Computed values

compound  space group  case  experiment  functional  calculated E_gap [eV]
Ge3S3Se2Sn2  Cm  -  -  GGA-PBEsol  0.17
Al4In4N12Sc3Y  P3m1  -  -  PBE0+D3(BJ)  3.56
BrCl2Na3(110) surface  I4/mmm  8.6-Å-thick slab  -  PBE0@PBE  6.66
spinel N4Si3  -  -  band gap = 5.05 eV (γ, spinel)  HSE06@PBE  4.75
2H-S2Sn  -  ultrathin sheet, 2 layers thick  S2Sn (P-3m1): band gap = 2.27 eV (monolayer)  PBE0@PBE  3.00
TiO2  -  (001) film, about 9 Å thick  -  HSE  4.17
2H-Te2W  -  ultrathin sheet, 2 layers thick  Te2W (1T' monolayer, Pmn21): band gap = 0.06 eV (monolayer, film, doped, ARPES)  LDA  1.03
ZrOS  P213  (001) surface, 11.4 Å film  -  HSE06@PBE  3.21
CdZnAl3GaO8  P-1  -  -  HSE06@PBE  3.56
HfGeO4  I-4m2  -  -  HSE06@PBE  4.67
CsCl-type CsI  Pm-3m  (110) surface, 9.6 Å film  bulk CsI (Pm-3m): band gap = 6.2 eV  LDA  3.25
orthorhombic InS(010) surface  -  21.4-Å-thick slab  bulk InS (β, orthorhombic, Pnnm): band gap = 2.07 eV (indirect)  PBEsol0  0.00
Bi2Te3  R-3m  ultrathin sheet, thickness 1 layer  Bi2Te3 (R-3m): band gap = 0.1 eV (film, 2 layers, Scanning tunnelling spectroscopy)  r2SCAN+D3(BJ)  1.37
γ-N3Nb4(100) surface  -  6.5-Å-thick slab  bulk NbN0.75 (alloy): band gap = 0 eV (metallic, no gap)  GGA-PBEsol  0.00
chalcopyrite As2CdSn(110) surface  -  8.7-Å-thick slab  bulk As2CdSn (I-42d): band gap = 0.26 eV  HSE06+D3(BJ)  1.25
rutile GeO2  P42/mnm  (001) surface, 5.8 Å film  bulk GeO2 (rutile, P42/mnm): band gap = 4.68 eV  HSE06@PBE  4.23